Formula	Symmetry	Case	lab value	Method	Remark	Result
ordered Al$_{0.5}$Ga$_{0.5}$Bi	P4/mmm, no. 123	-	-	GGA-PBE	-	formation energy 0.18 eV atom⁻¹
Sn	P63/mmc	-	Sn (I41/amd): Knoop hardness = 7.2 kgf/mm² (polycrystal, 50 g load), longitudinal speed of sound = 3.32 km/s (polycrystal, 295 K), transverse speed of sound = 1.67 km/s (polycrystal, 295 K), Debye temperature = 200 K (compiled low-temperature limit); Sn (beta (white tin), I41/amd): Poisson's ratio = 0.33	r²SCAN	-	elastic stiffness constant C$_{44}$ 21.63 GPa; Poisson's ratio (Voigt–Reuss–Hill average) 0.256; empirically predicted hardness H$_{V}$ 3.843 GPa; polycrystalline longitudinal sound velocity 3.730 km/s; shear sound speed (polycrystalline) 2.136 km/s; elastic Debye temperature θ$_{D}$ 215.3 K
ScInGa2O6	P-3m1	+2% biaxial strain in the (0001) plane, other dimensions held	-	PET-MAD-S 1.6 (machine-learned potential)	-	elastic strain energy 11.89 meV/atom; mean biaxial stress (tension positive) 8.082 GPa
HoAs	Fm-3m	-3% biaxial strain in the (110) plane	-	PET-OMat-S (machine-learned potential)	not the ground state	elastic strain energy 22.87 meV/atom; mean biaxial stress (tension positive) -5.261 GPa